DFT results

Compound & Space group & System & Method & Remark & Result & measured \\
\hline
Li4AlGa3O8 & C2, monoclinic & - & LDA & doubtful: it includes the strain energy of another functional's geometry & energy of formation -2.39 eV per atom & - \\
wurtzite MgTe (10-10) surface & - & 4.0 Å thick film & PBEsol & - & electron affinity 2.97 eV & - \\
TcNi & P4/mmm & - & AM05 & - & density of states within about 0.4 eV of the Fermi level 1.160 states/eV per atom; Drude plasma energy (mean over directions) 7.316 eV; Drude plasma energy (in the basal plane) 7.642 eV; Drude plasma energy (along c) 6.615 eV; resistivity times mean free path, ρλ (mean over directions) 4.539 10⁻¹⁶ Ω m²; resistivity times mean free path, ρλ (in the basal plane) 4.427 10⁻¹⁶ Ω m² & - \\
CdZnSSe (11-20) surface & P3m1, trigonal & 6.1 Å thick film & PBEsol & - & electron affinity 3.89 eV & - \\
B2 RuAl & - & - & PET-OMat-S (machine-learned potential) & - & energy of formation -0.63 eV per atom & formation enthalpy = -109 kJ/mol (calorimetry) \\
zinc-blende GaSb & F-43m & (110) surface, 10.7 Å film & PBE+D3(BJ) & doubtful: it includes the strain energy of another functional's geometry & surface energy 0.70 J/m² & - \\
ordered Mg0.25Zn0.75O & I-42m, tetragonal & - & HSE06@PBE & - & calculated widest gap near the Fermi level 3.110 eV; calculated gap between filled and empty levels 3.110 eV & Mg0.25Zn0.75O (alloy, wurtzite, P63mc): band gap = 3.8 eV (film, 300 K, optical absorption) \\
Ta2Nb2As3P & P1, triclinic & - & PET-MAD-S 1.6 (machine-learned potential) & - & bulk modulus 163 GPa & - \\
ordered In0.75Ga0.25P & Cm, monoclinic & - & r²SCAN & - & lattice constant a 13.59 Å; lattice constant b 4.092 Å; lattice constant c 7.103 Å; density 4.595 g/cm³; mean distance to the nearest neighbour 2.459 Å; β of the conventional cell 99.92 ° & - \\
GaN & - & (10-10) film, ca. 14 Å thick, outermost gallium exchanged for boron & PBEsol & - & mean distance to the nearest neighbour 1.811 Å; height between the outermost atoms 11.22 Å; distance from a replaced site to the nearest atom of the rest of the film 1.387 Å & - \\
GaNbS2Se2 & Pm, monoclinic & sheet, thickness 1 layer & LDA & - & work function 5.77 eV & - \\
ordered SnS0.5Se1.5 & Cm, monoclinic & sheet, 3 monolayers & PBE+D3(BJ) & - & calculated smallest direct gap 0.781 eV & - \\
tetragonal MgH2 & - & - & PBE & - & calculated smallest direct gap 4.557 eV & - \\
cubic Laves phase CaPd2 & - & Ni-for-Pd substitution, 1 in every 16 substituted & MACE-MPA-0 (machine-learned potential) & - & substitution energy 0.63 eV & - \\
ordered Hf0.5Ti0.5N & P4/mmm, tetragonal & O-for-N substitution (next to 2 Hf and 4 Ti), 1 in every 16 substituted & SevenNet-0 (machine-learned potential) & - & substitution energy -1.23 eV & - \\
CdAlGaS4 & P2, monoclinic & - & PW91 & - & calculated widest gap near the Fermi level 2.363 eV; calculated gap between filled and empty levels 2.363 eV & - \\
AgBiOTe & P4/nmm & (100) surface, 4.1 Å film & PBE & - & electron affinity 3.79 eV & - \\
NaZnP (100) surface & P4/nmm, tetragonal & 12.0 Å thick film & PBEsol & - & surface energy 0.59 J/m² & - \\
In3Se2S & - & sheet & PET-OMAD-S (machine-learned potential) & - & energy of formation -0.48 eV per atom & - \\
PtAu & P4/mmm, tetragonal & - & PBE & doubtful & density of states within about 0.4 eV of the Fermi level 0.797 states/eV per atom & - \\
Cd2ZnSeTe2 & P3m1 & As substituting for Se, 1 in 4 & PBEsol & - & lattice constant a 4.371 Å; lattice constant c 10.87 Å; mean distance from the doped site to its 4 nearest neighbours 2.568 Å; change in volume per atom -0.570 % & - \\
ordered GaP0.5Sb0.5 (11-20) surface & P3m1, trigonal & 8.1 Å thick film & LDA & - & surface energy 0.54 J/m² & - \\
RbCuTe (100) surface & P4/nmm, tetragonal & 7.1 Å thick film & PBEsol & - & electron affinity 2.15 eV & - \\
ordered Mg0.5Cd0.5O & Pm, monoclinic & - & MACE-MPA-0 (machine-learned potential) & - & energy of formation -1.91 eV per atom & - \\
ordered Ga0.6Al0.4P (11-20) surface & R3m, rhombohedral & 5.8 Å thick film & PBEsol & - & electron affinity 5.16 eV & - \\
SnPbGe2Se4 & Pm & - & rVV10 & - & lattice constant a 4.519 Å; lattice constant b 4.129 Å; lattice constant c 11.60 Å; density 6.036 g/cm³; mean distance to the nearest neighbour 2.670 Å; mean distance from Se to its nearest neighbour 2.618 Å & - \\
CdZnS2 & R3m & (11-20) surface, 8.0 Å film & LDA & - & ionization potential 6.32 eV & - \\
Ni3Ga & Pm-3m & (111) surface, 6.1 Å film & PBE & - & work function 4.88 eV & - \\
CsKO & F-43m, cubic & - & PBE+D3(BJ) & doubtful: it includes the strain energy of another functional's geometry & energy of formation -1.02 eV per atom & - \\
TlInBi2 & Pmma & (100) surface, 4.8 Å film & PBEsol & - & surface energy 0.31 J/m² & - \\
Hf2TiC3 & Immm & - & PBEsol & - & density of states within about 0.2 eV of the Fermi level 0.147 states/eV per atom & - \\
ZrSe2 & - & sheet & PW91 & - & ionization potential 5.57 eV & - \\